With LDA, we obtain for Mo3WTe8 (Imm2) (+2% biaxial strain in the (010) plane) a computed band gap Eg of 0.53 eV.

With PBE, we obtain for IrCoNi₂Si₄ (Pm, monoclinic) (-1.2% biaxial strain in the (001) plane) a computed band gap Eg of 0.00 eV.

With PBEsol, we obtain for VSiC₂ (P3m1, trigonal) (on the lattice of NbSiC2) a mean nearest-neighbour distance of 1.970 Å and an average distance from the V site to its 4 nearest neighbors of 2.028 Å.

With PBEsol, we obtain for LaYTa₂O₈ (P2, monoclinic) (+1.6% uniaxial strain along [001]) a computed band gap Eg of 3.90 eV.

With MACE-MPA-0 (machine-learned potential), we obtain for La4Zr3O12 (R-3) (+1% biaxial strain in the (0001) plane) a V/N of 14.2 A^3/atom.

Calculations on wurtzite Si₀.₅Ge₀.₅ (+1.2% uniaxial strain along [11-20]) with BLYP yield a strain energy of 1.334 meV atom⁻¹ and a uniaxial tensile stress (negative in compression) of 1.556 GPa.

With PBE+U, we obtain for SrTlVF₆ (P3̄1c, trigonal) a total magnetic moment per atom of 0.22 Bohr magnetons per atom.

Calculations on rock-salt VN (Fm-3m) with SevenNet-l3i5 (machine-learned potential) yield a bulk elastic modulus of 326 GPa. Experiment gives VN (Fm-3m) a bulk modulus of 267.7 GPa (film, from elastic constants measured by line-focus acoustic microscopy).

Calculations on Ge5S4Se (Immm) with LDA yield a V/N of 19.0 A^3/atom.

With r2SCAN, we obtain for ordered AlTa₀.₅Nb₀.₅O₄ (Pnc2, orthorhombic) (+1.5% biaxial strain in the (100) plane) a V/N of 10.2 A^3/atom.

With vdW-DF2, we obtain for Sc3YAl2N6 (Pmm2) a reciprocal of the direction-averaged inverse hole effective mass of 0.404 m_e.

Calculations on an isolated sheet of P (-0.8% biaxial strain in its plane) with SevenNet-l3i5 (machine-learned potential) (remark: without LO-TO splitting) yield an ω_max(Γ) of 435 cm-1.